tetragonal NiFe7 (P4/mmm), +1.5% shear deformation between [110] and [001] / DFT-PBE / average nearest-neighbor distance: 2.445 Å / shortest bond length from Fe to its first coordination sphere: 2.442 Å / d_max from Fe to its first coordination shell: 2.492 Å
trigonal ScBN2 (P3m1), constrained to the InBN2 lattice / DFT-PBEsol / directionally averaged hole effective mass (harmonic mean): 0.924 m0
MnFePtNi9 (Amm2), +4.5% uniaxial strain along [100], other dimensions held / DFT-PBEsol (remark: doubtful) / uniaxial stress σ (positive in tension): 11.99 GPa
Fe6CoPt (Amm2) / DFT-PBEsol / computed energy band gap: 0.00 eV
α-Zr (P63/mmc) / DFT-PBE / lowest zone-center optical phonon frequency (negative if imaginary): 75.78 cm⁻¹
trigonal Ga4N3P (P3m1) / DFT-r2SCAN / unit-cell parameter a: 3.341 Å / c-axis lattice parameter: 11.07 Å / ρ_calc: 5.462 g/cm3 / average nearest-neighbor distance: 1.997 Å
rhombohedral lanthanum lutetium oxide (LaLuO3) (R-3c), P = 4 GPa / MACE-MPA-0 (machine-learned potential) / mean atomic volume: 14.3 Å^3/atom
LaZrTaO6 (P312) / DFT-PBE / ΔH_f: -3.30 eV/atom
monoclinic Sn3CoRbO8 (Cm) / PBE+U / ΔH_f: -1.92 eV/atom
alpha-aluminum fluoride (R-3c) / DFT-PBE / mean atomic volume: 11.8 Å^3/atom; vs measured: volume = 10.90 Å³/atom (diffraction)
orthorhombic indium tantalate (InTaO4) (Cmmm) / DFT-PBE / mean atomic volume: 12.8 Å^3/atom; vs measured: InTaO4 (P2/c): volume = 11.98 Å³/atom (diffraction)
tetragonal SnAuNi2 (P4/mmm) / DFT-PBE / lowest zone-center optical phonon frequency (negative if imaginary): 55.93 cm⁻¹
HgSiBi2 (P3m1) / DFT-PBEsol / ρ_calc: 7.930 g/cm3 / average nearest-neighbor distance: 2.735 Å / unit-cell parameter a: 4.554 Å / c-axis lattice parameter: 7.541 Å / Hg-site bond length averaged over the 4 nearest neighbours: 2.831 Å
Ti4C3N (Pm-3m) / DFT-PBEsol (remark: without LO-TO splitting) / highest phonon wavenumber at q = 0 (without LO–TO splitting): 605 cm⁻¹
Ge3Sn3N8 (Pm) / DFT-PBEsol / m_e*: 0.16 m0
cubic cesium lead fluoride (Pm-3m) / PET-OMAD-S+D3(BJ) (machine-learned potential) / Hill shear modulus: 17.36 GPa / Hill-averaged Young's modulus: 46.26 GPa / c11: 98.72 GPa / c12: 19.69 GPa / c44: 9.26 GPa / Poisson's ratio ν_H in the Hill approximation: 0.333